First-principles data

Ba3MnNb2O9 (space group P-3m1, No. 164) by r²SCAN -> cell volume per atom 14.0 Å3/atom [measured: volume 13.93 Å³/atom (diffraction)]
AgSbTe (space group C2/m) by r²SCANh -> cell volume per atom 29.9 Å3/atom